Simulation summary

CHGNet 0.3.0 (machine-learned potential) run on Ti6SeO5 (space group P-62m), -2% equibiaxial strain in (10-10) finished: mean atomic volume = 10.9 Å³ per atom
r²SCAN+SOC run on SrMgAu2Ga2 (space group P-3m1) finished: mean atomic volume = 21.3 Å³ per atom
vdW-DF2 run on Na2MgSbH (space group P4/mmm) finished: mean atomic volume = 20.5 Å³ per atom
LDA run on Rb2HCl (space group P4/mmm) finished: mean atomic volume = 30.1 Å³ per atom
r2SCAN run on SrAgZn2Ga (space group Imm2) finished: mean atomic volume = 21.0 Å³ per atom
r2SCAN run on Cu2Sb-type MnAlGe, -1% equibiaxial strain in (110) finished: mean atomic volume = 14.6 Å³ per atom [experiment: unstrained MnAlGe (P4/nmm): volume 15.15 Å³/atom (diffraction)]
PBEsol run on HfPbGe2O8 (space group Cmm2) finished: mean atomic volume = 11.3 Å³ per atom
HSE06 run on Li2CdSnTe2Se2 (space group Fmm2) finished: mean atomic volume = 29.4 Å³ per atom
PET-MAD-S 1.6+D3(BJ) (machine-learned potential) run on AlTe (space group R3m), at 4 GPa finished: mean atomic volume = 27.8 Å³ per atom
r²SCAN+D3(BJ)-ATM run on ZrVBr6 (space group P-31m), at 4.5 GPa finished: mean atomic volume = 25.5 Å³ per atom
M06-SX run on Cd3Hg3S2Se4 (space group P1) finished: mean atomic volume = 27.9 Å³ per atom
r2SCAN run on CuPdAg4 (space group Pmmm) finished: mean atomic volume = 15.9 Å³ per atom